Computed values

- ZnAl2TiO6 in R3: MACE-MPA-0 (machine-learned potential) elastic constant C44 71.32 GPa, highest zone-centre vibration of the computed cell 692.3 cm⁻¹, Poisson's ratio (Hill average) 0.300, longitudinal speed of sound in a polycrystal 8.170 km/s, transverse speed of sound in a polycrystal 4.366 km/s, elastic Debye temperature 682.9 K
- CaRh2GaSi in I4mm: PET-OMat-S (machine-learned potential) elastic constant C44 49.72 GPa, Poisson's ratio (Hill average) 0.281, longitudinal speed of sound in a polycrystal 5.103 km/s, transverse speed of sound in a polycrystal 2.819 km/s, elastic Debye temperature 358.1 K
- LiIBr2 in R-3m: SevenNet-l3i5 (machine-learned potential) elastic constant C44 1.08 GPa, Poisson's ratio (Hill average) 0.371
- wurtzite gallium(III) nitride in P6_3mc: DFT (r2SCAN) elastic constant C44 96.85 GPa, highest zone-centre vibration of the computed cell 694.4 cm⁻¹, Poisson's ratio (Hill average) 0.258, longitudinal speed of sound in a polycrystal 7.511 km/s, transverse speed of sound in a polycrystal 4.287 km/s, elastic Debye temperature 629.6 K [experiment: C44 = 105 GPa (wurtzite, single crystal, bulk), Poisson's ratio = 0.255 (isotropic average of measured elastic constants), longitudinal speed of sound = 8 km/s (wurtzite), transverse speed of sound = 4.44 km/s (from the single-crystal elastic constants), Debye temperature = 600 K (298 K)]
- Cu4BP in P4/mmm: SevenNet-l3i5 (machine-learned potential) elastic constant C44 50.17 GPa, Poisson's ratio (Hill average) 0.356, longitudinal speed of sound in a polycrystal 5.641 km/s, transverse speed of sound in a polycrystal 2.667 km/s, elastic Debye temperature 391.4 K
- NaN3 in I4/mcm: PET-MAD-S 1.6 (machine-learned potential) elastic constant C44 8.77 GPa, Poisson's ratio (Hill average) 0.282, longitudinal speed of sound in a polycrystal 4.965 km/s, transverse speed of sound in a polycrystal 2.736 km/s, elastic Debye temperature 391.0 K
- Li2NbPO6 in R-3: SevenNet-0 (machine-learned potential) elastic constant C44 136.3 GPa, Poisson's ratio (Hill average) 0.230, longitudinal speed of sound in a polycrystal 8.956 km/s, transverse speed of sound in a polycrystal 5.301 km/s, elastic Debye temperature 835.3 K
- Zr5Li in P4/mmm: MACE-MPA-0 (machine-learned potential) elastic constant C44 36.87 GPa, Poisson's ratio (Hill average) 0.317, longitudinal speed of sound in a polycrystal 3.792 km/s, transverse speed of sound in a polycrystal 1.962 km/s, elastic Debye temperature 232.0 K
- ordered GeS0.25Se0.75 in R-3m: PET-MAD-S 1.6 (machine-learned potential) elastic constant C44 55.23 GPa, Poisson's ratio (Hill average) 0.238, longitudinal speed of sound in a polycrystal 4.462 km/s, transverse speed of sound in a polycrystal 2.618 km/s, elastic Debye temperature 309.4 K
- Ta2CrRu in P4/mmm: SevenNet-0 (machine-learned potential) elastic constant C44 52.04 GPa, Poisson's ratio (Hill average) 0.408, longitudinal speed of sound in a polycrystal 4.838 km/s, transverse speed of sound in a polycrystal 1.908 km/s, elastic Debye temperature 258.4 K
- zircon-type yttrium orthophosphate: DFT (r2SCAN) elastic constant C44 78.26 GPa, Poisson's ratio (Hill average) 0.306, longitudinal speed of sound in a polycrystal 7.501 km/s, transverse speed of sound in a polycrystal 3.966 km/s, elastic Debye temperature 577.6 K
- Pb3GeSi10 in R3m: MACE-MPA-0 (machine-learned potential) elastic constant C44 6.31 GPa, Poisson's ratio (Hill average) 0.385
- In2Al3As2Sb3 in R3m: SevenNet-0 (machine-learned potential) elastic constant C44 15.00 GPa, Poisson's ratio (Hill average) 0.343, Vickers hardness (empirical estimate) 2.505 GPa, longitudinal speed of sound in a polycrystal 3.890 km/s, transverse speed of sound in a polycrystal 1.901 km/s, elastic Debye temperature 204.9 K
- Ga4Al2BAs7 in R3m: DFT-PBEsol elastic constant C44 39.43 GPa, Poisson's ratio (Hill average) 0.257, Vickers hardness (empirical estimate) 6.552 GPa, longitudinal speed of sound in a polycrystal 5.253 km/s, transverse speed of sound in a polycrystal 3.004 km/s, elastic Debye temperature 357.9 K
- BaGa2Te4 in P4/nbm: DFT (LDA) elastic constant C44 14.88 GPa, highest zone-centre vibration of the computed cell 233.2 cm⁻¹, Poisson's ratio (Hill average) 0.270, longitudinal speed of sound in a polycrystal 2.889 km/s, transverse speed of sound in a polycrystal 1.622 km/s, elastic Debye temperature 168.5 K
- CdZn4Te5 in P3m1: bond-order (force field) elastic constant C44 20.48 GPa, Poisson's ratio (Hill average) 0.328, longitudinal speed of sound in a polycrystal 3.615 km/s, transverse speed of sound in a polycrystal 1.828 km/s, elastic Debye temperature 199.5 K